Compound, Space group, Case, Method, Result, observed
Fe4Pt2Ni, "I4mm, #107", -, PBEsol, lattice constant a 2.799 Å; lattice constant c 21.86 Å; density 13.04 g/cm³; mean distance to the nearest neighbour 2.460 Å; mean distance from Ni to its 13 nearest neighbours 2.605 Å, -
Pt5Pd, "P4/mmm, #123", "Cd_Pd, substitution level 1/4", r2SCAN, lattice constant a 2.780 Å; lattice constant c 11.93 Å; mean distance from the doped site to its 12 nearest neighbours 2.811 Å; change in volume per atom 0.964 %, -
Ca6Ag16N, "Im-3m, #229", -, r2SCAN, lattice constant a 9.782 Å, a = 9.784 Å (diffraction)
GaAl3As2Sb2, "R3m, #160", "Si_As (next to 4 Al), substitution level 1/8", r2SCAN, lattice constant a 4.175 Å; lattice constant c 41.46 Å; mean distance from the doped site to its 4 nearest neighbours 2.442 Å; change in volume per atom -0.208 %, -